First-principles data

formula	symmetry	case	theory	remark	result	measured
Mg2Ga4Sn	I4/mmm	(3 1 0) facet	DFT (r2SCAN)	-	work function Φ 3.98 eV	-
Mn2TeS	Pmn21	-	r2SCAN+rVV10	-	net spin moment 0.00 μB per atom	-
Zn7O6S	C2	temperature: 300	hybrid DFT (HSE06)	-	lattice thermal conductivity along the most conductive direction at 300 K from the Boltzmann transport equation with HSE06 26.06 W m-1 K-1; average isotopically pure lattice thermal conductivity at 300 K (BTE, HSE06) 25.83 W m-1 K-1; fraction of the scattering of heat-carrying phonons arising from four-phonon (4ph) processes in an HSE06 Boltzmann transport calculation at 300 K 8.2 %; phonon mean-free-path at a normalised accumulated thermal conductivity of 0.5 at 300 K (Peierls–Boltzmann equation, HSE06) 207.5 nm; BTE-calculated a-axis lattice thermal conductivity κL at T = 300 K at the HSE06 level 26.02 W m-1 K-1; phononic thermal conductivity κph parallel to the crystallographic b axis at 300 K from the BTE at the HSE06 level 24.29 W m-1 K-1	-
HgCd2ZnSb4	P21	temperature: 300	DFT (r2SCAN)	-	max. principal κL (300 K, BTE, r2SCAN) 0.34 W m-1 K-1; average lattice thermal conductivity κL at 300 K without isotope scattering (Boltzmann transport equation, r2SCAN) 0.33 W m-1 K-1; τ_4ph⁻¹/τ_tot⁻¹ for heat-carrying modes (r2SCAN-BTE, T = 300 K) 28.3 %; thermal-conductivity-weighted median phonon mean free path at 300 K from r2SCAN BTE calculations 11.0 nm; lattice thermal conductivity along the a axis at 300 K from the Boltzmann transport equation with r2SCAN 0.34 W m-1 K-1; b-axis κl at T = 300 K obtained by solving the BTE with the r²SCAN functional 0.33 W m-1 K-1	-
BaCo2Al9	P6/mmm	(21-30) facet, no spin	DFT (r2SCAN)	-	surface energy 1.50 J/m^2	-
TiNbC2	R-3m	-	G0W0 from r2SCAN	-	G0W0 electron lifetime at 2 eV 9.0 fs; electron inelastic mean free path λ at 2 eV in the G0W0 approximation 4.2 nm; electron inelastic mean free path λ at 5 eV in the G0W0 approximation 1.1 nm; G0W0 hole lifetime at 2 eV 13.3 fs; inelastic scattering length of holes at 2 eV in the G0W0 approximation 9.5 nm	-
Ag2GaAl3	P-3m1	-	DFT (r2SCAN)	-	net spin moment 0.00 μB per atom	-
RuRhIrZnGa2Ge2	Pnn2	-	hybrid DFT (HSE06)	-	calculated VBM–CBM gap 0.00 eV	-
HfAs	R3m	-	r2SCAN+rVV10	-	net spin moment 0.00 μB per atom	-
Os2GeP2S	Pm	(0 1 0) facet	DFT (r2SCAN)	-	work function Φ 4.76 eV	-
Rb2Au3	Immm	-	DFT (r2SCAN)	-	net spin moment 0.00 μB per atom	-
Cu2Pt4SiB2S10	P2221	(150) surface	DFT (r2SCAN)	-	surface energy 0.78 J/m^2	-
Be2GaC	P-3m1	-	DFT (r2SCAN)	-	√⟨v_F²⟩ 11.77 10⁵ m/s; plasma energy along the a direction 7.27 eV; plasma frequency along the b axis 7.27 eV; c-axis plasma frequency 6.93 eV	-
HfTiNb4O8N4	Pc	-	hybrid DFT (HSE06)	-	calculated min. direct gap 3.05 eV; calculated Eg (with SOC) 2.97 eV; crystal density 6.78 g/cm^3; energy above the convex hull of competing phases 17 meV per atom	-
pseudobrookite MgTi2O5	-	-	TASK	-	calculated VBM–CBM gap 3.67 eV	band gap = 3.4 eV (pseudobrookite)
ZnAlON	Pca21	-	DD-r2SCANH with spin-orbit coupling	-	calculated VBM–CBM gap 4.63 eV	-
Y3O4I	P4/mmm	-	hybrid DFT (HSE06)	-	calculated min. direct gap 2.96 eV	-
Nb5Si3	I4/mcm	-	DFT (r2SCAN)	-	V/N 16.0 Å3/atom	volume = 15.91 Å³/atom (diffraction)
ThSi2-type BaGe2	-	(1 0 1) facet	DFT (r2SCAN)	-	work function Φ 2.13 eV	-
TlPbF3	Pnma	carriers: both	hybrid DFT (HSE06)	-	HSE06 electron effective mass along the lightest direction 0.63 m_0; me* (HSE06, heaviest direction) 0.87 m_0; HSE06 electron DOS mass 1.14 m_0; assured DOS mass md* for electrons from HSE06 0.76 m_0; HSE06 Fermi surface complexity factor for electrons 2.1; assured HSE06 conduction-band complexity factor 1.3	-
MgZn2-type ZrRu2	-	(11-21) facet	DFT (r2SCAN)	-	surface energy 2.59 J/m^2	-
GaS	Pnma	-	DFT (r2SCAN)	-	bulk modulus B0 26 GPa	GaS (P63/mmc): bulk modulus = 37 GPa
CaMgHgP2	P3m1	temperature: 300	Boltzmann equation in PET-MAD, on a structure that the potential relaxed and DFT didn't	-	orientationally averaged κph at T = 300 K from the BTE with MLIP force constants 2.25 W m-1 K-1; maximum directional lattice thermal conductivity κ_lat at T = 300 K (BTE with MLIP force constants) 2.41 W m-1 K-1; lattice thermal conductivity along the least conductive direction at 300 K (BTE, machine-learned potential) 1.94 W m-1 K-1; lattice thermal conductivity anisotropy ratio κ_max/κ_min at 300 K (BTE, machine-learned potential) 1.24; direction-averaged LTC in the isotopically pure limit at 300 K (MLP-based phonon BTE) 2.28 W m-1 K-1; mean relative phonon linewidth at 300 K (BTE, machine-learning potential) 2.52 %	-
orthorhombic perovskite BiInO3	Pna21	-	HSE06 with spin-orbit coupling	-	Eg (HSE06+SOC) 3.75 eV; HSE06 spin splitting at the valence band maximum 0.000 meV; linear-in-k spin-splitting parameter of the valence band edge from HSE06 0.02 eV Å; Rashba contribution to the spin texture at the valence band edge (HSE06) 0.00 %; spin splitting at the bottom of the conduction band with the HSE06 hybrid functional 38 meV; valley splitting at the valence band maximum (HSE06) 0.000 meV	-
Sc4ON3	Pm-3m	-	DFT (r2SCAN)	-	lowest plasma energy Ep over electric-field directions 4.54 eV; intermediate-to-maximum principal plasma frequency ratio 1; integrated solar absorptance A_sol of an optically flat surface 51 %; visible light transmittance of a film 10 nm thick 93 %; LSPR quality factor −ε′/ε″ (λ = 633 nm) 0.00; reflectance at 633 nm 2 %	-
beta-NiB4O7	-	double counting: following, kelvin: 600	r2SCAN+DMFT at 600 K	-	share of the density of states projected onto magnetic ions at the poorer gap edge in dynamical mean-field theory (0 if there is no gap or a wide band sets it) 69 %	-
Li2VHO2	P-3m1	-	DFT (r2SCAN)	-	V/N 8.6 Å3/atom	-
Sc2SeS2	Immm	-	G0W0 with spin-orbit coupling	-	calculated VBM–CBM gap 2.48 eV	-
Sc2WO6	P42/mnm	-	DFT (r2SCAN)	-	max. principal κL (300 K, BTE, r2SCAN) 10.46 W m-1 K-1	-
Rb2CdGeS4	Pca21	(2 0 1) facet	r2SCAN+rVV10	-	surface energy 0.46 J/m^2	-
tetragonal GeS2	I-42d	-	r2SCAN+rVV10	-	V/N 23.3 Å3/atom	volume = 22.88 Å³/atom (diffraction)
KCd2AlTe4	I-42m	-	r2SCAN+rVV10	without LO-TO splitting	top zone-centre optical mode 330 cm^-1	-